Calculated properties

We ran PBE on MgFe6P4 in P-6m2 and found that its lattice constant a is 6.575 Å and its lattice constant c is 3.353 Å.

When In3GaTe2Se2 in Cm, No. 8 (under uniaxial strain of -1.5% in the [100] direction) is calculated with PBE+D3(BJ), the lattice constant a is 17.00 Å, the lattice constant b is 4.108 Å, the lattice constant c is 7.131 Å, the density is 5.585 g/cm³, the mean distance to the nearest neighbour is 2.651 Å and the shortest distance from Te to its first shell of neighbours is 2.692 Å.

We ran PBEsol on Pt2Al9 in P21/c (+1.5% biaxial strain in the (001) plane) and found that its lattice constant a is 6.478 Å, its lattice constant b is 6.459 Å, its lattice constant c is 8.769 Å, its density is 5.764 g/cm³, its mean distance to the nearest neighbour is 2.569 Å and its shortest distance from Al to its first shell of neighbours is 2.527 Å.

When GaAlAsSb in Pmm2, No. 25 (under uniaxial strain of +2% in the [100] direction) is calculated with PBE, the lattice constant a is 4.316 Å, the lattice constant b is 4.240 Å, the lattice constant c is 5.918 Å, the density is 4.499 g/cm³, the mean distance to the nearest neighbour is 2.571 Å and the shortest distance from Al to its first shell of neighbours is 2.541 Å.

When HfPbSi2O8 in Imm2 (at 5 GPa) is calculated with PBEsol, the lattice constant a is 6.368 Å, the lattice constant b is 6.394 Å, the lattice constant c is 6.034 Å, the density is 7.702 g/cm³, the mean distance to the nearest neighbour is 1.805 Å and the mean distance from the Hf site to its 6 nearest neighbours is 2.042 Å.

When 3R-copper indium oxide (under uniaxial strain of -1% in the [0001] direction) is calculated with PBE, the lattice constant a is 3.374 Å, the lattice constant c is 17.34 Å, the density is 6.129 g/cm³, the mean distance to the nearest neighbour is 1.934 Å, the shortest distance from Cu to its first shell of neighbours is 1.842 Å and the longest distance from Cu to its first shell of neighbours is 1.842 Å. Experiment gives unstrained CuInO2 (3-layer polytype, R-3m) a = 3.29, c = 17.39 Å (powder).

We ran PBEsol on a 2D slab of ZrSnS2Se2 and found that its lattice constant a is 3.650 Å, its lattice constant b is 6.566 Å, its mean distance to the nearest neighbour is 2.583 Å and its height between the outermost atoms is 3.201 Å.

We ran PBE on SiC (silicon carbide) in R-3m, No. 166 (under uniaxial strain of -1.6% in the [11-20] direction) and found that its lattice constant a is 3.091 Å, its lattice constant c is 16.05 Å, its density is 3.038 g/cm³, its mean distance to the nearest neighbour is 1.753 Å, its shortest distance from C to its first shell of neighbours is 1.610 Å and its longest distance from C to its first shell of neighbours is 1.610 Å. Experiment gives unstrained SiC (alpha, P63mc) a density of 3.15 g/cm³ (single crystal, whisker, from specific gravity).

When CoBiVO5 in P-1, No. 2 is calculated with PBE+U, the lattice constant a is 5.331 Å, the lattice constant b is 6.979 Å and the lattice constant c is 7.068 Å.

When Hf2Nb2CrN5 in I4/mmm (-1.2% biaxial strain in the (001) plane) is calculated with PBEsol, the lattice constant a is 3.070 Å, the lattice constant c is 22.00 Å, the density is 10.65 g/cm³, the mean distance to the nearest neighbour is 2.115 Å, the shortest distance from N to its first shell of neighbours is 2.042 Å and the longest distance from N to its first shell of neighbours is 2.335 Å.

We ran PBEsol on Si2GeSn in Pmm2, No. 25 (under uniaxial strain of +3% in the [001] direction) and found that its lattice constant a is 4.018 Å, its lattice constant b is 4.043 Å, its lattice constant c is 5.957 Å, its density is 4.247 g/cm³, its mean distance to the nearest neighbour is 2.457 Å and its shortest distance from Sn to its first shell of neighbours is 2.578 Å.

When V2O3 (vanadium(III) oxide) in R-3m, No. 166 (under 4 GPa) is calculated with PBEsol, the lattice constant a is 6.040 Å, the lattice constant c is 7.762 Å, the density is 3.044 g/cm³, the mean distance to the nearest neighbour is 1.753 Å, the shortest distance from V to its first shell of neighbours is 1.753 Å and the longest distance from V to its first shell of neighbours is 1.753 Å. In experiments on V2O3 (corundum, R-3c) at ambient pressure, the density is 5.0216 g/cm³ (298 K, X-ray diffraction).

When CdSiN2 in R3m, No. 160 (biaxially strained by -0.5% in the (0001) plane) is calculated with PBEsol, the lattice constant a is 3.117 Å, the lattice constant c is 17.17 Å, the density is 5.809 g/cm³, the mean distance to the nearest neighbour is 1.830 Å, the shortest distance from Si to its first shell of neighbours is 1.630 Å and the longest distance from Si to its first shell of neighbours is 1.630 Å.

We ran PBE on TiMoCN in P3m1, No. 156 (under uniaxial strain of -0.5% in the [0001] direction) and found that its lattice constant a is 2.955 Å, its lattice constant c is 5.459 Å, its density is 6.831 g/cm³, its mean distance to the nearest neighbour is 2.153 Å, its shortest distance from Mo to its first shell of neighbours is 2.169 Å and its longest distance from Mo to its first shell of neighbours is 2.239 Å.

When Ni3C in Pnma is calculated with r2SCAN, the lattice constant a is 4.899 Å, the lattice constant b is 6.710 Å, the lattice constant c is 4.431 Å, the density is 8.577 g/cm³, the mean distance to the nearest neighbour is 1.921 Å and the shortest distance from Ni to its first shell of neighbours is 1.901 Å. Experimentally, Ni3C (trigonal, R-3c) has a density of 7.957 g/cm³.

When SrCaGaTaO6 in I-4 (+1.2% biaxial strain in the (001) plane) is calculated with r2SCAN, the lattice constant a is 5.563 Å, the lattice constant c is 7.851 Å, the density is 6.485 g/cm³, the mean distance to the nearest neighbour is 2.087 Å, the shortest distance from O to its first shell of neighbours is 1.952 Å and the longest distance from O to its first shell of neighbours is 2.009 Å.

When Mg3BiPAs2 in P-6m2, No. 187 (under 0.5 GPa) is calculated with PBEsol, the lattice constant a is 4.626 Å, the lattice constant c is 10.88 Å, the density is 3.811 g/cm³, the mean distance to the nearest neighbour is 2.567 Å, the shortest distance from P to its first shell of neighbours is 2.647 Å and the longest distance from P to its first shell of neighbours is 2.671 Å.

When Ba2OTe in P3m1, No. 156 (under 1.5 GPa) is calculated with PBE, the lattice constant a is 4.570 Å, the lattice constant c is 8.417 Å, the density is 4.562 g/cm³, the mean distance to the nearest neighbour is 2.763 Å, the shortest distance from Te to its first shell of neighbours is 3.218 Å and the longest distance from Te to its first shell of neighbours is 3.281 Å.

We ran PBE on AgGaTe2 (silver gallium telluride) in P-4m2, No. 115 (under 1 GPa) and found that its lattice constant a is 4.368 Å, its lattice constant c is 6.495 Å, its density is 5.800 g/cm³, its mean distance to the nearest neighbour is 2.704 Å and its mean distance from the Ga site to its 4 nearest neighbours is 2.686 Å. In experiments on AgGaTe2 (chalcopyrite, I-42d) at ambient pressure, the density is 6.05 g/cm³ (X-ray).

We ran r2SCAN on SnGe3 in P3m1 (+1% biaxial strain in the (11-20) plane) and found that its lattice constant a is 4.188 Å, its lattice constant c is 6.951 Å, its density is 5.334 g/cm³, its mean distance to the nearest neighbour is 2.528 Å, its shortest distance from Ge to its first shell of neighbours is 2.489 Å and its longest distance from Ge to its first shell of neighbours is 2.683 Å.

We ran PBE on InAl3As4 in R3m, No. 160 (biaxially strained by +0.8% in the (0001) plane) and found that its lattice constant a is 4.164 Å, its lattice constant c is 40.38 Å, its density is 4.071 g/cm³, its mean distance to the nearest neighbour is 2.502 Å, its shortest distance from In to its first shell of neighbours is 2.609 Å and its longest distance from In to its first shell of neighbours is 2.671 Å.

When NiAl7 in I4/mmm is calculated with PBEsol, the lattice constant a is 3.921 Å, the lattice constant c is 15.57 Å, the density is 3.434 g/cm³, the mean distance to the nearest neighbour is 2.696 Å, the shortest distance from Ni to its first shell of neighbours is 2.670 Å and the longest distance from Ni to its first shell of neighbours is 2.773 Å.

When Zr2Si (dizirconium silicide) in I4/mcm, No. 140 is calculated with PBEsol, the lattice constant a is 6.559 Å, the lattice constant c is 5.264 Å, the density is 6.174 g/cm³, the mean distance to the nearest neighbour is 2.745 Å, the shortest distance from Zr to its first shell of neighbours is 2.801 Å and the longest distance from Zr to its first shell of neighbours is 3.496 Å. As measured, it has a = 6.568 Å (CuAl2 type) and a density of 5.96 g/cm³ (C16, calculated from X-ray cell).

When NbW2Mo2 in Cm, No. 8 (biaxially strained by +2.4% in the (001) plane) is calculated with r2SCAN, the lattice constant a is 13.44 Å, the lattice constant b is 4.616 Å, the lattice constant c is 2.704 Å, the density is 13.05 g/cm³, the mean distance to the nearest neighbour is 2.704 Å and the shortest distance from Nb to its first shell of neighbours is 2.704 Å.